First-principles data

| compound | space group | theory | volume [Å³/atom] | observed |
|---|---|---|---|---|
| KTmAgO2 | R3m, rhombohedral | DFT (r2SCAN) | 18 | - |
| SrBiCoSbO6 | P2_1, monoclinic | r2SCAN+U | 13 | - |
| BiMoO3 | R3c, rhombohedral | r2SCAN+U | 14 | - |
| Ni2Ge3O6(CO3)2 | C2/m, monoclinic | r2SCAN+U | 11 | - |
| ordered CuTe0.2S0.8 | P1, triclinic | DFT (r2SCAN) | 18 | - |
| FeTcF7 | C222_1, orthorhombic | r2SCAN+U+rVV10 | 12 | - |
| KMgH3 | Pm-3m | DFT (r2SCAN) | 13 | volume = 13.04 Å³/atom (diffraction) |
| BaSnSb2S6 | C2/c | DFT (r2SCAN) | 30 | - |
| Mn3CoPd2 | P4/mmm, tetragonal | DFT (r2SCAN) | 14 | - |
| chromium ditelluride (CrTe2) | Pa-3, cubic | DFT (r2SCAN) | 25 | - |
| SrCrN2 | I-42d | DFT (r2SCAN) | 14 | - |
| La2YRhO6 | R-3, rhombohedral | DFT (r2SCAN) | 14 | - |